Calculated properties

Experiment gives Ni (Fm-3m) a volume of 10.94 Å³/atom (293 K, diffraction). When Ni is calculated with SevenNet-0 (machine-learned potential), the average volume per atom is 10.8 Å^3/atom.

In experiments on TaO2 (I41/a), the volume is 11.31 Å³/atom (diffraction). We ran WC on TaO2 (I41/amd) and found that its average volume per atom is 11.6 Å^3/atom.

We ran MACE-MPA-0 (machine-learned potential) on ordered Sn<sub>0.5</sub>Si<sub>0.5</sub>O<sub>2</sub> (I4<sub>1</sub>md) (-1.2% biaxial strain in the (001) plane) and found that its average volume per atom is 10.1 Å^3/atom.

When CoPt<sub>2</sub>Si<sub>6</sub> (Immm) is calculated with MACE-MPA-0 (machine-learned potential), the average volume per atom is 15.2 Å^3/atom.

Experiment gives unstrained LiOH (P4/nmm) a volume of 9.08 Å³/atom (diffraction). We ran PET-OMat-S+D3(BJ) (machine-learned potential) on LiOH (P4/nmm) (+1% biaxial strain in the (001) plane) and found that its average volume per atom is 8.5 Å^3/atom.

When MgZnSnO<sub>4</sub> (Imma) is calculated with SevenNet-l3i5 (machine-learned potential), the average volume per atom is 11.9 Å^3/atom.

We ran MACE-MPA-0 (machine-learned potential) on MgSnO3 (C2/m) and found that its average volume per atom is 12.3 Å^3/atom.

We ran PET-OMat-S (machine-learned potential) on SnWO<sub>5</sub> (Cc) (-3% uniaxial strain along [010]) and found that its average volume per atom is 12.4 Å^3/atom.

Experiment gives Sn (I4/mmm) a volume of 29.51 Å³/atom (diffraction). We ran DFT-LDA on bct Sn (I4/mmm) (started as I4/mmm) and found that its average volume per atom is 25.7 Å^3/atom.

We ran r2SCAN meta-GGA on CdZnGe<sub>2</sub>O<sub>6</sub> (R3) and found that its average volume per atom is 10.7 Å^3/atom.

When ordered Mg<sub>0.5</sub>Zn<sub>0.5</sub>O (Pmma) (-2% biaxial strain in the (100) plane) is calculated with PBE+D3(BJ), the average volume per atom is 11.1 Å^3/atom.

We ran DFT (PBE) on Mo<sub>2</sub>P<sub>3</sub>F<sub>3</sub> (Cmmm) (at 3 GPa) and found that its average volume per atom is 20.1 Å^3/atom.

We ran r2SCAN meta-GGA on Ge3N4 (P31c) (+1% biaxial strain in the (0001) plane) and found that its average volume per atom is 12.6 Å^3/atom.

As measured, unstrained HfSiO4 (I41/amd) has a volume of 10.73 Å³/atom (diffraction). When HfSiO<sub>4</sub> (F-43m) (+1% biaxial strain in the (001) plane) is calculated with DFT (PBE), the average volume per atom is 23.4 Å^3/atom.

We ran MS2 on ordered Hf<sub>0.5</sub>Zr<sub>0.5</sub> (Cmmm) and found that its average volume per atom is 21.9 Å^3/atom.

When Bi2O3 (P-421c) is measured, the volume is 16.91 Å³/atom (diffraction). When Bi2O3 (P-421c) is calculated with DFT (PBE), the average volume per atom is 19.3 Å^3/atom.

We ran PET-OMat-S+D3(BJ) (machine-learned potential) on ordered In<sub>0.75</sub>Ga<sub>0.25</sub>Sb (Amm2) (at 6 GPa) and found that its average volume per atom is 29.9 Å^3/atom.

When HfCo<sub>2</sub>Si<sub>2</sub> (I4/mmm) is calculated with DFT (PBEsol), the average volume per atom is 13.0 Å^3/atom.

When ordered Ta<sub>0.5</sub>Nb<sub>0.5</sub>N (Pmm2) is calculated with DFT (PBE), the average volume per atom is 11.0 Å^3/atom.

Measurements on LiGaSe2 (Pna21) find a volume of 22.98 Å³/atom (diffraction). We ran DFT (PBEsol) on LiGaSe<sub>2</sub> (P-4m2) (Pm order with 67% unlike pairs) and found that its average volume per atom is 23.0 Å^3/atom.

When GaAlPSb (Pmm2) (-1% biaxial strain in the (010) plane) is calculated with DFT-LDA, the average volume per atom is 23.5 Å^3/atom.

We ran DFT (PBEsol) on Ir2PtNiSi4 (Pm) (-2% biaxial strain in the (001) plane) and found that its average volume per atom is 13.6 Å^3/atom.

When In2AlP2As (P3m1) is calculated with DFT (PBE), the average volume per atom is 25.4 Å^3/atom.

We ran PBE+U on Co<sub>3</sub>AlB<sub>6</sub>O<sub>15</sub> (R3) and found that its average volume per atom is 10.0 Å^3/atom.

In the lab, Sc2Ni21B6 (Fm-3m) shows a volume of 10.25 Å³/atom (293 K, diffraction). When Cr23C6-type Sc<sub>2</sub>Ni<sub>21</sub>B<sub>6</sub> is calculated with DFT (PBE), the average volume per atom is 10.1 Å^3/atom.

When Al<sub>3</sub>PAsSb (P3m1) is calculated with PET-MAD-S 1.6 (machine-learned potential), the average volume per atom is 24.2 Å^3/atom.

In the lab, CdS (F-43m) shows a volume of 24.81 Å³/atom (diffraction). We ran DFT (PBEsol) on hawleyite (CdS) and found that its average volume per atom is 24.7 Å^3/atom.

We ran rev-vdW-DF2 on TiTaC<sub>2</sub> (R3m) and found that its average volume per atom is 13.5 Å^3/atom.

Measurements on Mg2GeO4 (Fd-3m) find a volume of 10.01 Å³/atom (diffraction). When Mg2GeO4 (Fd-3m) is calculated with PET-OMat-S+D3(BJ) (machine-learned potential), the average volume per atom is 10.2 Å^3/atom.

We ran DFT-LDA on PtOSe (P3m1) and found that its average volume per atom is 14.2 Å^3/atom.

We ran DFT-LDA on GdRu<sub>2</sub> (Fd-3m) (-2.4% biaxial strain in the (001) plane) and found that its average volume per atom is 16.9 Å^3/atom.

We ran BLYP on Pb2TiSnO6 (Fm-3m) (+1% uniaxial strain along [110]) and found that its average volume per atom is 13.9 Å^3/atom.